Calculated properties

formula, space group, system, method, computed smallest direct gap [eV], experiment
wurtzite ZnS, P63mc, -2.4% uniaxial strain along [11-20], hybrid DFT (HSE06), 3.231, "unstrained ZnS (2H, P63mc): band gap 3.91 eV (2 K, gap at Gamma)"
RbH, R3m, -, M06-2X, 5.675, "RbH (Fm-3m): band gap 4.91 eV (powder, optical transmission)"
monoclinic Al2GaScN4, Pm, at 4 GPa, hybrid DFT (HSE06), 4.489, -
trigonal SrLi2Se2, P-3m1, -, mBEEF, 4.314, -
triclinic I8BrCl3, P1, -0.75% biaxial strain in the (100) plane, r2SCAN+D4, 1.665, -
orthorhombic MgGeZn2O4, Pmm2, -, rVV10+SOC, 2.182, -
rhombohedral Bi2O3, R-3c, -, rev-vdW-DF2, 2.672, "Bi2O3 (β, tetragonal, P-421c): band gap 2.58 eV"
orthorhombic Ga2BN2P, Imm2, +1% uniaxial strain along [001], HSEsol, 2.283, -